ZnAu7 (P2/m, no. 10), uniaxially strained by -0.75% along [010] by DFT (LDA) -> density of states within about 0.2 eV of the Fermi level 0.276 states/eV per atom
CuPbPF (P4/mmm, no. 123) by LDA (VWN) -> density of states within about 0.2 eV of the Fermi level 0.232 states/eV per atom, mean Fermi velocity 9.492 10⁵ m/s
Nb2CaSrO6 (P4/mmm, no. 123) by PBE+U -> density of states within about 0.2 eV of the Fermi level 0.239 states/eV per atom
WN (P6_3mc, no. 186) by DFT-PBEsol -> density of states within about 0.2 eV of the Fermi level 0.660 states/eV per atom, mean Fermi velocity 4.059 10⁵ m/s
RbSn2PCl6 (P4/mmm) by SCAN -> density of states within about 0.2 eV of the Fermi level 1.407 states/eV per atom
Zn3As2 (Pn-3m) by DFT (r2SCAN) (remark: doubtful) -> density of states within about 0.2 eV of the Fermi level 0.127 states/eV per atom
TiZrGe2 (P2/m, no. 10) by LAK -> density of states within about 0.2 eV of the Fermi level 0.401 states/eV per atom, mean Fermi velocity 4.155 10⁵ m/s
Hf2CoCu (P4/mmm), on the lattice of Ti2CoCu by DFT (r2SCAN) -> density of states within about 0.2 eV of the Fermi level 0.638 states/eV per atom, mean Fermi velocity 4.605 10⁵ m/s, spin polarisation near the Fermi level 14.47 %, largest spin moment on one atom 1.026 μB
L10 VIr (P4/mmm) by DFT-PBEsol -> density of states within about 0.2 eV of the Fermi level 1.076 states/eV per atom, mean Fermi velocity 4.496 10⁵ m/s
GaAuSc (P6_3mc, no. 186) by DFT-PBEsol -> density of states within about 0.2 eV of the Fermi level 0.590 states/eV per atom
Hg2PBr (R3m, no. 160) by PBE+D3(BJ) -> density of states within about 0.2 eV of the Fermi level 0.132 states/eV per atom
NbPBr (P3m1, no. 156) by rev-vdW-DF2 -> density of states within about 0.2 eV of the Fermi level 1.138 states/eV per atom, mean Fermi velocity 2.261 10⁵ m/s
rock-salt ZrC by revPBE -> density of states within about 0.2 eV of the Fermi level 0.151 states/eV per atom, mean Fermi velocity 5.648 10⁵ m/s
Ru2Ta4N3 (C2/m, no. 12), constrained to the Ta4Nb2N3 lattice by DFT (r2SCAN) -> density of states within about 0.2 eV of the Fermi level 0.628 states/eV per atom
Ru2PbSrO6 (Amm2, no. 38), +2.4% biaxial strain in (001), no Poisson relaxation by DFT-PBEsol -> density of states within about 0.2 eV of the Fermi level 0.581 states/eV per atom, energy relative to the unstrained cell 17.61 meV/atom, mean in-plane stress, positive in tension 9.556 GPa
BiMoI (P-6m2, no. 187) by DFT (r2SCAN) -> density of states within about 0.2 eV of the Fermi level 1.103 states/eV per atom
Ni (Fm-3m, no. 225) by LDA (VWN) -> density of states within about 0.2 eV of the Fermi level 1.698 states/eV per atom, mean Fermi velocity 2.814 10⁵ m/s, spin polarisation near the Fermi level -78.83 %, largest spin moment on one atom 0.603 μB, Drude plasma energy (mean over directions) 7.184 eV, resistivity times mean free path, ρλ (mean over directions) 3.837 10⁻¹⁶ Ω m² [measured: ordered moment = 0.62 μB (for Ni, neutron scattering), plasma energy = 4.9 eV; Ni (Fm-3m): product of resistivity and mean free path = 18.3 10⁻¹⁶ Ω m² (film, 295 K, by Fuchs' model, Fuchs-Sondheimer fit of resistivity against thickness)]
Co3Mn (Pm-3m, no. 221), constrained to the MnZn3 lattice by BLYP -> density of states within about 0.2 eV of the Fermi level 1.687 states/eV per atom, mean Fermi velocity 2.127 10⁵ m/s, spin polarisation near the Fermi level -76.28 %, largest spin moment on one atom 3.412 μB [measured: unstrained Co0.75Mn0.25 (alloy, Fm-3m): ordered moment = 0.6 μB (for Co, average moment)]
Cd3SSe2 (P-3m1, no. 164) by DFT-PBE (remark: doubtful) -> density of states within about 0.2 eV of the Fermi level 0.127 states/eV per atom
AgTe3 (Im-3m, no. 229), uniaxially strained by -1.5% along [111] by DFT (LDA) (remark: doubtful) -> density of states within about 0.2 eV of the Fermi level 0.384 states/eV per atom, mean Fermi velocity 8.468 10⁵ m/s
hcp Nb (P6_3/mmc, no. 194) by AM05 -> density of states within about 0.2 eV of the Fermi level 1.302 states/eV per atom
Hf2CO (R-3m, no. 166) by WC -> density of states within about 0.2 eV of the Fermi level 0.263 states/eV per atom, mean Fermi velocity 7.252 10⁵ m/s
CrCo2CuO4 (C2/m, no. 12), +1% isotropic strain within the (001) plane by DFT (LDA) -> density of states within about 0.2 eV of the Fermi level 0.298 states/eV per atom, spin polarisation near the Fermi level 5.75 %, largest spin moment on one atom 3.406 μB
TiZrGeSi3 (C2, no. 5), -2% isotropic strain within the (001) plane by DFT (r2SCAN) -> density of states within about 0.2 eV of the Fermi level 0.333 states/eV per atom